CuAg₃Cd₂Ge₂S₂Te₆ (space group P1, #1) by HSE06 -> volume 28.9 Å³/atom
La₂OSe₂ (space group Cmc2₁, #36), (110)-oriented surface, 8.0 Å film by HISS -> calculated smallest direct gap 3.381 eV
LaZn₅Ga₂ intermetallic (space group Immm, #71) by PBEsol -> formation energy -0.30 eV/atom
Al₃GaS₄I₄ (space group Cm, #8) by BEEF-vdW -> calculated band gap 1.32 eV
Cu₄Si₂Se₅S (space group Cm, #8) by LDA (remark: doubtful: it includes the strain energy of another functional's geometry) -> energy of mixing from Cu2SiS3 and Cu2SiSe3 in the Cmc21 structure 7.641 meV/atom
calcium silver nitride (Ca₆Ag₁₆N) (space group Im3̄m, #229), cadmium atom occupying a calcium lattice site (Cd_Ca), 1 in 12 by HSE12s -> density of states within about 0.4 eV of the Fermi level 0.312 states/eV per atom
Nb₂CuZn₃ intermetallic (space group P6₃/mmc, #194) by r2SCAN+rVV10 -> volume 14.3 Å³/atom
Nb2BGe (space group P63/mmc), Ga substituting for Ge, 1 in 8 by AM05 (remark: doubtful: it includes the strain energy of another functional's geometry) -> substitution energy 0.21 eV
NbPd intermetallic, (101) surface slab, about 9 Å thick ({111} on the underlying cubic axes), with Cd for the outermost Nb by PBEsol -> mean distance to the nearest neighbour 2.745 Å, height between the outermost atoms 7.150 Å, distance from a replaced site to the nearest atom of the rest of the film 2.823 Å
copper zinc arsenide (CuZnAs) (space group Cmc2₁, #36) by HSE06 -> density of states within about 0.4 eV of the Fermi level 0.030 states/eV per atom
Rh₂Pd₁₃ intermetallic (space group P1̄, #2), (100)-oriented surface, 9.0 Å film by r2SCAN (remark: doubtful) -> net magnetic moment 0.56 μB/atom
Mn6Fe5Ge (space group Cmmm) by optPBE-vdW -> net magnetic moment 1.40 μB/atom
strontium calcium selenide (SrCa₅Se₆) (space group C2/m, #12), (010)-oriented surface, 12.6 Å film by r2SCAN -> calculated smallest direct gap 2.296 eV
trivanadium heptoxide (space group Pmmn, #59) by BEEF-vdW -> calculated widest gap near the Fermi level 1.468 eV, calculated gap between filled and empty levels 0.000 eV
Ti2SiO6 (space group Cc) by r2SCAN (remark: doubtful: it includes the strain energy of another functional's geometry) -> formation energy -3.16 eV/atom
Mg₃Y₃Rh₂Zn intermetallic (space group P31m, #157), neutral oxygen interstitial (Oᵢ), 27-atom cell by GAM -> density of states within about 0.4 eV of the Fermi level 0.618 states/eV per atom
AgAu3Sn (space group C2/c) by PBEsol -> density of states within about 0.4 eV of the Fermi level 0.280 states/eV per atom
Be₂Y₂SiO₇ (space group P4̄2₁m, #113), (100)-oriented surface, 3.6 Å film by PBEsol -> electron affinity 2.16 eV
francium sodium thallium chloride (Fr₂NaTlCl₆) (space group Fm3̄m, #225) by PBEsol -> calculated gap between filled and empty levels 1.877 eV
ZrRhZnIn intermetallic (space group F4̄3m, #216), (110)-oriented surface, 9.1 Å film by PBEsol -> work function 4.20 eV
Sc₃Zn₉Al₂ intermetallic (space group C2/m, #12), lutetium atom occupying a scandium lattice site (Lu_Sc) (12-fold site), 1 in 6 by r2SCAN+rVV10+SOC (remark: doubtful: it includes the strain energy of another functional's geometry) -> substitution energy -0.13 eV
Mn6Co5Pt (space group Immm), (001) surface, 12.1 Å film by r2SCAN -> density of states within about 0.2 eV of the Fermi level 0.704 states/eV per atom, spin polarisation near the Fermi level 46.74 %, largest spin moment on one atom 3.822 μB
yttrium hafnium zirconium nitride (Y₂HfZrN₄) (space group P2/m, #10), neutral hafnium antisite on the yttrium site (Hf_Y) (site 2 of 2), 32-atom cell, from the pure elements by r2SCAN -> formation energy 0.79 eV
orthorhombic BaSi2 (space group Pnma) by HSE06 -> lattice constant a 9.026 Å, lattice constant b 6.724 Å, lattice constant c 11.54 Å; vs measured: a = 8.92, b = 6.75, c = 11.57 Å (diffraction, on the paper's own axes)
rubidium platinum sulfide (Rb₂Pt₃S₄) (space group Fmmm, #69) by PBEsol -> volume 24.7 Å³/atom; vs measured: volume 25.59 Å³/atom (diffraction)
barium scandium sulfide (BaSc₂S₃) (space group P3̄m1, #164) by MS-PBEl -> density of states within about 0.4 eV of the Fermi level 0.453 states/eV per atom
CaGa₂Al₂ intermetallic (space group P4/nmm, #129) by PBEsol -> density of states within about 0.2 eV of the Fermi level 0.227 states/eV per atom
La₄PoTe₃ (space group Pm3̄m, #221), neutral lanthanum vacancy (V_La) (next to 2 Po and 4 Te), 32-atom cell, from the pure elements by LDA+SOC (remark: doubtful: it includes the strain energy of another functional's geometry) -> formation energy 1.66 eV
HfTiSe₂Te₂ (space group Cm, #8) by r2SCAN+D3(BJ) -> lattice constant a 14.34 Å, lattice constant b 3.756 Å, lattice constant c 6.528 Å, density 6.682 g/cm³, mean distance to the nearest neighbour 2.654 Å, β of the conventional cell 115.3 °
Ga₂Al₃BAs₆ (space group Pm, #6), neutral gallium vacancy (V_Ga) (site 1 of 2), 24-atom cell by PBEsol -> calculated gap between filled and empty levels 0.000 eV
magnesium bismuth oxide (MgBiO₃) (space group R3̄, #148), neutral lithium interstitial (Liᵢ), 70-atom cell, from the pure elements by r2SCAN (remark: doubtful: the run may have ended in a false, metastable or unconverged electronic or spin state) -> formation energy -1.93 eV
ThNI (space group P4/nmm), sheet, 3 layers by rVV10 -> electron affinity 3.42 eV